MACE-MPA-0 (machine-learned potential) run on ScAlO₃ (space group I4/mcm, no. 140) (remark: without LO-TO splitting) finished: top optical phonon = 888 cm-1
PBE run on GeSc2Te4 (space group I-4m2) (remark: without LO-TO splitting) finished: top optical phonon = 212 cm-1
revTPSS run on TaNb₃N₄ (space group R3̄m, no. 166), at 2 GPa finished: volume = 11 Å³/atom
PBEsol run on TaS₂, nanosheet finished: lowest optical phonon at the zone centre (negative if imaginary) = 224.9 cm⁻¹
LAK run on LaRu₃As₂ (space group P6/mmm, no. 191) finished: density of states within about 0.2 eV of the Fermi level = 0.590 states/eV per atom
MACE-MPA-0 (machine-learned potential) run on Ni₄Si₃Ge (space group Pm, no. 6), -2.4% biaxial strain in the (010) plane finished: volume = 12 Å³/atom
HSE06 run on CrVO₄-III, -0.5% uniaxial strain along [001] finished: calculated band gap = 3.1 eV; vs experiment: unstrained CrVO4 (orthorhombic CrVO4-type (phase III), Cmcm): band gap 2.62 eV (powder, 300 K, optical absorption)
WC run on CsCl-type TiZn, +0.8% biaxial strain in the (001) plane finished: volume = 15 Å³/atom
PBE run on blue gold (AuIn₂), +1% biaxial strain in the (001) plane finished: volume = 25 Å³/atom; vs experiment: unstrained AuIn2 (Fm-3m): volume 22.91 Å³/atom (diffraction)
PBEsol run on SnGe₃Si₁₂ (space group R3m, no. 160), -0.75% biaxial strain in the (0001) plane finished: volume = 21 Å³/atom
PBE run on TaP (space group P6̄m2, no. 187) finished: volume = 16 Å³/atom
HSE06 run on ZnGa₂O₄, nanosheet finished: electron affinity = 4.4 eV
PET-OMAD-S (machine-learned potential) run on HfSiC₂ (space group P3m1, no. 156) finished: energy of formation = -0.1 eV/atom
PET-OMat-S (machine-learned potential) run on GeBi₂Te₄, nanosheet, +1% biaxial strain in its plane (remark: without LO-TO splitting) finished: top optical phonon = 144 cm-1
PBEsol run on γ-P3N5 (space group Imm2), -2.4% biaxial strain in the (001) plane finished: lowest optical phonon at the zone centre (negative if imaginary) = 266.1 cm⁻¹, mean electronic relative permittivity = 5.284, long-wavelength refractive index (mean over directions) = 2.299
SevenNet-0 (machine-learned potential) run on Pb2SrTi3O9 (space group Amm2) finished: energy of formation = -2.6 eV/atom
PBEsol run on WO3 (space group Pm-3m), +3% biaxial strain in the (001) plane finished: lowest optical phonon at the zone centre (negative if imaginary) = -392.3 cm⁻¹
PBEsol run on Zn₅S₄Se (space group R3m, no. 160), -0.5% uniaxial strain along [1-100] finished: hole mass (harmonic mean over directions) = 0.387 m_e, energy relative to the unstrained cell = 0.172 meV/atom, uniaxial stress, positive in tension = -0.381 GPa
PBEsol run on BiOBr, nanosheet finished: mean in-plane Young's modulus of the sheet = 87.26 N/m
PBE run on Pb₂NbZrO₆ (space group P4/mmm, no. 123), -3% biaxial strain in the (001) plane finished: density of states within about 0.2 eV of the Fermi level = 0.346 states/eV per atom, energy relative to the unstrained cell = 29.21 meV/atom, mean in-plane stress, positive in tension = -11.62 GPa
MACE-MPA-0 (machine-learned potential) run on SmPtNiSi2 (space group I4mm) finished: shear modulus (Hill average) = 35.43 GPa, Young's modulus (Hill average) = 96.45 GPa, elastic constant C11 = 184.3 GPa, elastic constant C12 = 69.60 GPa, elastic constant C13 = 95.92 GPa, elastic constant C33 = 151.5 GPa
PBE run on Ru₂B₃C (space group Pmn2₁, no. 31) finished: volume = 9 Å³/atom
PBE run on SiGe (space group P6₃/mmc, no. 194) finished: lowest optical phonon at the zone centre (negative if imaginary) = 113.5 cm⁻¹
r²SCAN run on 14H-SiC, +1.5% biaxial strain in the (10-10) plane finished: lattice constant c = 35.76 Å, density = 3.143 g/cm³, mean distance to the nearest neighbour = 1.890 Å, shortest distance from C to its first shell of neighbours = 1.889 Å, longest distance from C to its first shell of neighbours = 1.918 Å, strain normal to the (10-10) plane = -0.435 %; vs experiment: unstrained SiC (6H, P63mc): density 3.22 g/cm³ (ceramic, 298 K, hot-pressed SiC-N grade, minor sintering additives, about 0.6 wt% O); unstrained SiC (P3m1): a = 3.08, c = 35.277 Å (diffraction)